Compound	Symmetry	Method	Bulk modulus [GPa]	lab value
MgO3Si	C2/m, monoclinic	rigid-ion Morse (force field)	145	MgO3Si (perovskite, Pnma): bulk modulus 258 GPa (powder, static compression XRD)
As6In7Sb	I-4m2, tetragonal	PBEsol	53	-
ordered NbAs0.5P0.5	Pmm2, orthorhombic	PET-OMAD-S (machine-learned potential)	166	-
SnSiC2	I-42d	PET-OMat-S (machine-learned potential)	161	-
GeSe6Sn2	C2/m, monoclinic	PET-OMat-S+D3(BJ) (machine-learned potential)	31	-
CrTaO4	Cmmm	PET-OMat-S (machine-learned potential)	204	CrTaO4 (alloy, P42/mnm): bulk modulus 181 GPa
Al3As4GaIn4Sb4	R3m, rhombohedral	PET-MAD-S 1.6 (machine-learned potential)	52	-
TiNbGe2	Cmmm	PBEsol	146	-
Cd6S4SeTe	Cm, monoclinic	PET-MAD-S 1.6 (machine-learned potential)	63	-
BeCdTe3Zn	Cc, monoclinic	PBEsol	50	-
SSeTe10Zn12	P1, triclinic	MACE-MPA-0 (machine-learned potential)	47	-
CdHg5S4Se4Zn2	Amm2, orthorhombic	PET-OMAD-S (machine-learned potential)	57	-